CaPbF6 (Fm-3m), at 4 GPa; SevenNet-l3i5 (machine-learned potential); volume: 19.3 Å3/atom
Rb2K2Ag2AsP (Pm, No. 6); PET-MAD-S 1.6 (machine-learned potential); transverse sound velocity vt of the polycrystalline aggregate: 1.689 km/s; Debye temperature derived from elastic moduli: 179.5 K
MgCdO2 (R-3m); LAK; volume: 11.5 Å3/atom
tetragonal YNbO4 (I41/a); DFT (PBEsol); volume: 12.1 Å3/atom; vs lab value: YNbO4 (C2/c): volume = 12.22 Å³/atom (diffraction)
CdSbBr (P21/m); optB88-vdW; G_VRH: 10.89 GPa; Young's modulus E in the Hill approximation: 27.86 GPa; VRH Poisson's ratio: 0.279
Mg3RhGa2 (Immm, No. 71), -1% [100] uniaxial strain; optB86b-vdW; calculated band gap: 0.00 eV
La6AsP3Se2 (C2, No. 5); r2SCAN+SOC; ΔHf: -2.05 eV/atom
Pb3SnS3Se (R3m, No. 160); DFT (r2SCAN); lowest optical-branch frequency at the BZ center (negative for an imaginary mode): -44.94 cm^-1
hexagonal Ga2S3 (P6_1, No. 169), (0001) in-plane biaxial strain of -1%; MACE-MPA-0 (machine-learned potential); strain energy: 0.976 meV/atom; mean biaxial stress (tension positive): -0.702 GPa
ZrAuZn4 (P6/mmm), -0.8% biaxial strain in the (11-20) plane; DFT (r2SCAN); volume: 15.8 Å3/atom
zinc-blende CdTe, +3% [110] uniaxial strain; DFT (r2SCAN); lowest optical-branch frequency at the BZ center (negative for an imaginary mode): 132.0 cm^-1
MnCoZn4 (P4/mmm, No. 123), -3% [100] uniaxial strain; DFT (PBEsol); density of states within about 0.2 eV of the Fermi energy: 0.604 states/eV per atom; spin polarization near the Fermi level: -40.09 %; maximum atom-resolved spin moment: 2.640 μB; strain energy: 3.358 meV/atom; tension-positive uniaxial stress: -2.736 GPa
ScNiGa5 (P4/mmm, No. 123); DFT (r2SCAN); ρ(300 K): 14.1 micro-ohm cm
InGeSbTe3 (P3m1, No. 156); SevenNet-0 (machine-learned potential); G_VRH: 16.16 GPa; Young's modulus E in the Hill approximation: 41.36 GPa; elastic stiffness constant C11: 54.76 GPa; elastic stiffness constant C12: 16.18 GPa; elastic stiffness constant C13: 24.54 GPa; elastic stiffness constant C33: 41.99 GPa
Pb5CdSe3Te3 (P3m1, No. 156); DFT-LDA; ΔHf: -0.41 eV/atom
Ag2AuIn (R3m), on the lattice of Ag2ZnIn; hybrid DFT (HSE06); calculated band gap: 0.00 eV
Mg3AuAl3Si2 (P-62m, No. 189); DFT-LDA; volume: 17.2 Å3/atom
Ti2SiPTe2 (P-4m2); HSE06+D3(BJ) (remark: without LO-TO splitting); highest optical phonon frequency at Γ: 420 cm^-1
TaNb2Cr2Mo (Cmmm), -2.4% biaxial strain in the (010) plane; CHGNet 0.3.0 (machine-learned potential) (remark: without LO-TO splitting); highest optical phonon frequency at Γ: 264 cm^-1
Na2HfI6 (R-3, No. 148); rVV10; hole effective mass mh* harmonically averaged over directions: 0.521 m_e; G_VRH: 7.78 GPa; Young's modulus E in the Hill approximation: 19.84 GPa; elastic stiffness constant C11: 26.94 GPa; elastic stiffness constant C12: 10.13 GPa
Sr4PBiO (I4mm, No. 107); PET-MAD-S 1.6 (machine-learned potential); elastic stiffness constant C44: 26.05 GPa; VRH Poisson's ratio: 0.215; isotropic aggregate VP: 4.032 km/s; transverse sound velocity vt of the polycrystalline aggregate: 2.430 km/s; Debye temperature derived from elastic moduli: 259.2 K
Sb2ScAlO6 (R3m, No. 160), under +1.5% shear between [1-100] and [0001]; DFT (r2SCAN) (remark: without LO-TO splitting); highest optical phonon frequency at Γ: 761 cm^-1
Th3S3H3IBr2 (Cm, No. 8); vdW-DF-cx (remark: doubtful: it includes the strain energy of another functional's geometry); ΔHf: -1.61 eV/atom
Ba3Al3Ge2SbO14 (P321, No. 150), with the lattice vectors of Ba3Ga3Ge2SbO14; DD-r2SCANH+SOC; calculated minimum vertical band gap: 7.095 eV
Ni2In-type CaH2 (P6_3/mmc, No. 194), relaxed from Cmcm; DFT (PBEsol) (remark: without LO-TO splitting); highest optical phonon frequency at Γ: 1152 cm^-1
Mg6GeO8 (Fm-3m, No. 225); DFT (PBEsol); VRH Poisson's ratio: 0.204; isotropic aggregate VP: 8.535 km/s; transverse sound velocity vt of the polycrystalline aggregate: 5.202 km/s; Debye temperature derived from elastic moduli: 796.6 K
NaAg2AlCl6 (R3, No. 146); GW (G0W0 from r2SCAN); calculated minimum vertical band gap: 5.139 eV
V2In2N (R-3m, No. 166); MACE-MPA-0 (machine-learned potential); ΔHf: -0.43 eV/atom
TiSnS2Se2 (Pm, No. 6), pressure: 4 GPa; r2SCAN+D3(BJ) (remark: without LO-TO splitting); highest optical phonon frequency at Γ: 346 cm^-1
MgHfSiO5 (Cc, No. 9); HSE06+BSE; ground-state direct-exciton binding energy: 0.857 eV; lowest bright exciton energy: 5.444 eV; n_BSE(589 nm): 1.889
BaGa2Sn3 (P6/mmm, No. 191); SevenNet-0 (machine-learned potential) (remark: without LO-TO splitting); highest optical phonon frequency at Γ: 116 cm^-1
AgBS2 (I-42d); SevenNet-l3i5 (machine-learned potential); elastic stiffness constant C44: 7.97 GPa; VRH Poisson's ratio: 0.408; isotropic aggregate VP: 4.878 km/s; transverse sound velocity vt of the polycrystalline aggregate: 1.919 km/s; Debye temperature derived from elastic moduli: 255.0 K